GGA-PBE run on trigonal ordered Mg0.5Zn0.5O [P3m1], (0001) biaxial strain, ε = -2% finished: theoretical E_g (direct) = 1.727 eV; vs experimental value: Mg0.5Zn0.5O (alloy, P63mc): band gap 4.5 eV (film)
GGA-PBE run on In2PAs [Pm], +0.5% biaxial strain in the (001) plane (remark: doubtful: the gap is so narrow that the bands may be crossed or inverted) finished: theoretical E_g (direct) = 0.096 eV
r2SCAN meta-GGA run on tetragonal Sr2ZrTiO6 [I4/m], uniaxial ε_[001] = +1%, ε_⊥ = 0 finished: theoretical E_g (direct) = 3.106 eV
PBE0 run on zinc-blende GaP [F-43m] finished: theoretical E_g (direct) = 3.467 eV; vs experimental value: smallest direct gap 2.9 eV (0 K)
HSE06@PBE run on BN, free-standing 2D crystal, biaxial strain ε_∥ = -1% finished: theoretical E_g (direct) = 6.213 eV
HSE06@PBE run on orthorhombic ordered W0.75Mo0.25O3 [Pmm2] finished: theoretical E_g (direct) = 2.007 eV
GGA-PBE run on K6Si2O7 [P21/c], at 16 GPa finished: theoretical E_g (direct) = 4.774 eV
WC run on cubic CsKSnCl6 [F-43m], ε_[001] = -1.6%, uniaxial finished: theoretical E_g (direct) = 2.469 eV
GW (G₀W₀@LDA) run on trigonal Al2GaP2As [P3m1] finished: theoretical E_g (direct) = 2.115 eV
DFT-LDA run on MnPS3 [C2/m], -4.5% uniaxial strain along [100], other dimensions held finished: theoretical E_g (direct) = 0.715 eV; vs experimental value: unstrained MnPS3 (monoclinic, C2/m): band gap 3.0 eV
HSE06 hybrid DFT run on cubic perovskite BaTiO3, (001) biaxial strain, ε = +2.4% finished: theoretical E_g (direct) = 3.044 eV; vs experimental value: unstrained BaTiO3 (Pm-3m): band gap 3.41 eV (thermal gap from high-temperature equilibrium conductivity (above 600 C), conductivity minimum vs PO2)
HSE06@PBE run on beta-Si3N4, biaxially strained by +2.4% in the (0001) plane, cell otherwise fixed finished: theoretical E_g (direct) = 5.891 eV; vs experimental value: unstrained Si3N4 (γ, spinel, Fd-3m): band gap 5.05 eV (direct)